DFT results

Hf3Co6Al2In in Immm / GGA-PBEsol / density of states within about 0.4 eV of the Fermi level 0.563 states/eV per atom / spin polarisation near the Fermi level 29.40 % / shear modulus (Hill average) 91.89 GPa / Young's modulus (Hill average) 236.0 GPa / highest zone-centre vibration of the computed cell 308.9 cm⁻¹ / largest spin moment on one atom 0.590 μB
V2Fe in P-3m1, at 2.5 GPa / r²SCAN / volume 11.8 Å³ per atom
ordered Sn0.2Si0.4Ge0.4 in Cm / SOGGA (remark: doubtful: the gap is so narrow that the bands may be crossed or inverted) / computed band gap 0.12 eV
ordered BaSe0.5Te0.5 in R-3m / GGA-PBEsol / mean electronic relative permittivity 5.945 / long-wavelength refractive index (mean over directions) 2.438 / birefringence (extraordinary less ordinary index) -0.009
MoVC in I-42d / GGA-PBEsol (remark: without LO-TO splitting) / top optical phonon 737 cm⁻¹
InGa2AlP4 in P-4m2, -0.5% isotropic strain within the (001) plane / SevenNet-0 (machine-learned potential) / energy relative to the unstrained cell 0.348 meV/atom / mean in-plane stress, positive in tension -0.503 GPa
RbScS2 in R-3m, keeping the RbYS2 lattice / PET-OMAD-S (machine-learned potential) / lowest optical phonon at the zone centre (negative if imaginary) 67.93 cm⁻¹
CdPb3S3Se in R3m / HSE / computed band gap 1.06 eV
α-MgH2 in P42/mnm / r²SCAN / shear modulus (Hill average) 38.48 GPa / Young's modulus (Hill average) 93.31 GPa / elastic constant C11 78.07 GPa / elastic constant C12 39.15 GPa / elastic constant C13 29.88 GPa
Ca4SbCl5 in Immm / rMS-RPBEl / computed band gap 1.82 eV
Ag2CdPbO4 in I-42m / HSEsol / density of states within about 0.4 eV of the Fermi level 0.246 states/eV per atom
delafossite PdCoO2 in R-3m, +1.2% isotropic strain within the (0001) plane / r²SCAN (remark: without LO-TO splitting) / top optical phonon 708 cm⁻¹ [measured: unstrained PdCoO2 (delafossite, R-3m): highest zone-centre phonon 730 cm⁻¹ (single crystal)]
Cr2WNi9 in P-3m1 / PBEsol+DMFT / largest lasting moment of a d shell in the paramagnet 3.273 μB / largest instantaneous moment of a d shell 3.582 μB
MgCd2WO6 in R3 / r²SCAN / lattice constant a 5.423 Å / lattice constant c 13.66 Å / density 7.573 g/cm³ / mean distance to the nearest neighbour 1.993 Å / shortest distance from W to its first shell of neighbours 1.896 Å / longest distance from W to its first shell of neighbours 1.958 Å
Ta3Rh5 in Amm2, keeping the Mo3Rh5 lattice / r²SCAN / mean distance to the nearest neighbour 2.651 Å / mean distance from the Ta site to its 12 nearest neighbours 2.730 Å
NbTi2RuN4 in P3m1, keeping the NbMo2RuN4 lattice / HSE12s / density of states within about 0.2 eV of the Fermi level 0.310 states/eV per atom
SbSeCl in C2/m / rVV10 / computed band gap 0.62 eV
Ga7P5As2 in R3m / r²SCAN / energy of formation -0.50 eV per atom
Pd2Ga3 in P-3m1 / LAK / energy of formation -0.46 eV per atom
In5GaSe3S3 in P3m1, +1.5% isotropic strain within the (0001) plane / HSE06+D3(BJ) / computed smallest direct gap 1.065 eV / energy relative to the unstrained cell 3.612 meV/atom / mean in-plane stress, positive in tension 1.455 GPa
Zr2InN in R-3m / GGA-PBEsol / density of states within about 0.2 eV of the Fermi level 0.433 states/eV per atom / mean Fermi velocity 3.791 10⁵ m/s
HfZrMoRh in P4mm, at 6 GPa / r²SCAN / lattice constant a 3.255 Å / lattice constant c 6.522 Å / density 11.26 g/cm³ / mean distance to the nearest neighbour 2.814 Å / shortest distance from Zr to its first shell of neighbours 2.820 Å / longest distance from Zr to its first shell of neighbours 2.836 Å
BaSr3Co2Pd2N2 in Fmmm, +0.5% isotropic strain within the (010) plane / HSE / density of states within about 0.2 eV of the Fermi level 0.315 states/eV per atom / energy relative to the unstrained cell 0.630 meV/atom / mean in-plane stress, positive in tension 0.975 GPa
wolframite-type ScNbO4 in P2/c, +3% biaxial strain in the (001) plane, other dimensions held / GGA-PBEsol / computed smallest direct gap 3.398 eV [measured: unstrained ScNbO4 (monoclinic wolframite-type, P2/c): band gap 4.8 eV (powder, UV-vis diffuse reflectance)]